Calculated properties

crystal  space group  case  theory  atomic volume [Å³ per atom]  lab value
CaNiBN  P4/nmm  -  DFT (PBEsol)  11  -
A15 V3Si  Pm-3n  -  DFT (PBEsol)  13  volume = 13.03 Å³/atom (diffraction)
sodium zinc antimonide  P4/nmm  P = 3 GPa  optB86b-vdW  23  NaZnSb (P4/nmm) at ambient pressure: volume = 24.61 Å³/atom (diffraction)
intermetallic ScAg2Al  Fm-3m  -  LAK  19  volume = 17.68 Å³/atom (diffraction)
WC-type molybdenum phosphide  -  P = 2 GPa  DFT (PBEsol)  14  MoP (P-6m2) at ambient pressure: volume = 14.35 Å³/atom (diffraction)
α-molybdenum diboride  -  -  PET-OMAD-S (machine-learned potential)  9  volume = 8.36 Å³/atom (diffraction)
intermetallic Mo3Ag  Cmmm  -  DFT (PBE)  16  -
Pb2SSe  P3m1  -  DFT (PBE)  30  -
NiAs-type NiTe  P63/mmc  -  CHGNet 0.3.0 (machine-learned potential)  18  volume = 18.15 Å³/atom (diffraction)
zinc silicon nitride  R3m  biaxially strained by +1.5% in the (0001) plane  vdW-DF  11  -
rock-salt lanthanum monoselenide  Fm-3m  -  DFT (LDA)  27  volume = 27.82 Å³/atom (diffraction)
TiCoAg2  P4mm  -  PET-OMat-S (machine-learned potential)  16  -